Computed values

Q: What does DFT-PBEsol give for Fe₃Co₂Ni in P4/mmm, no. 123 (-2.4% biaxial strain in the (001) plane)?
A: The volume is 11 Å³/atom.

Q: What does PBE+U give for Li₂MnOF₄ in Cmc2₁, no. 36?
A: The volume is 11 Å³/atom.

Q: What does DFT (LDA) give for PbZnO₂ in P4mm, no. 99?
A: The volume is 16 Å³/atom.

Q: What does DFT (LDA) give for fcc platinum?
A: The volume is 15 Å³/atom.
When it is measured, the volume is 15.08 Å³/atom (diffraction).

Task: estimate the PET-OMat-S (machine-learned potential) result for Mo₃Fe₃AlGe in Pm, no. 6 (+1.6% biaxial strain in the (010) plane).
Answer: volume 14 Å³/atom

Task: estimate the DFT-r2SCAN result for CuS (cupric sulfide) in P4₂/mmc, no. 131.
Answer: volume 18 Å³/atom
Measurements on CuS (P63/mmc) find a volume of 17.04 Å³/atom (diffraction).

Task: estimate the non-SCC DFTB (tight binding) result for Si5C3 in P-43m (+1.5% biaxial strain in the (001) plane).
Answer: volume 15 Å³/atom

Task: estimate the PET-MAD-S 1.6 (machine-learned potential) result for AgGaSeS in I2₁2₁2₁, no. 24 (-1% biaxial strain in the (001) plane).
Answer: volume 23 Å³/atom